DFT results

Formula & Space group & System & Theory & Remark & Result & experiment \\
\hline
CoTa & #221 & - & LDA & - & DOS within ~0.4 eV of E$_{F}$ 1.415 states/eV per atom; largest single-site spin moment (m$_{max}$) 0.255 μ_B & - \\
ordered PbZnSe$_{1.5}$Te$_{0.5}$ & #6 & - & PET-OMAD-S (machine-learned potential) & - & Voigt–Reuss–Hill shear modulus 15.85 GPa; isotropic Young's modulus in the Voigt–Reuss–Hill (VRH) scheme 42.07 GPa & - \\
Mo & Im-3m & - & PBEsol & - & DOS within ~0.2 eV of E$_{F}$ 0.622 states/eV per atom; mean Fermi velocity ⟨v$_{F}$⟩ 8.047 10⁵ m/s; Voigt–Reuss–Hill shear modulus 128.8 GPa; isotropic Young's modulus in the Voigt–Reuss–Hill (VRH) scheme 335.2 GPa; elastic stiffness c11 497.8 GPa; elastic stiffness c12 171.6 GPa & shear modulus 125.6 GPa, Young's modulus 324 GPa (bcc, 298 K), C11 465 GPa (bcc, single crystal), C12 172 GPa (cubic, single crystal, 298 K, adiabatic) \\
ordered Hf$_{0.25}$Zr$_{0.75}$O$_{2}$ & #38 & (001) biaxial strain, ε$_{∥}$ = -1.5%, ε$_{⊥}$ = 0 & PET-OMat-S+D3(BJ) (machine-learned potential) & - & total energy per atom referenced to zero strain 9.498 meV/atom; average in-plane stress (tensile positive) -9.310 GPa & - \\
AgCoW$_{2}$ & #47 & - & PBE & - & enthalpy of formation 0.48 eV/atom & - \\
CrI$_{2}$ & #4 & under biaxial strain of +3% in the (010) plane & SCAN & - & largest single-site spin moment (m$_{max}$) 3.813 μ_B & unstrained CrI2 (Cmc21): ordered moment 2.95 μB (for Cr, 8 K, time-of-flight neutron powder diffraction) \\
hcp Ru & P63/mmc & +3.38% shear strain between [0001] and [1-100] & GFN1-xTB (tight binding) & without LO-TO splitting & highest-frequency Γ mode without LO–TO splitting 209 cm⁻¹ & - \\
GeMg$_{2}$S$_{4}$Zn & #99 & - & r²SCAN & - & DOS within ~0.2 eV of E$_{F}$ 0.034 states/eV per atom & - \\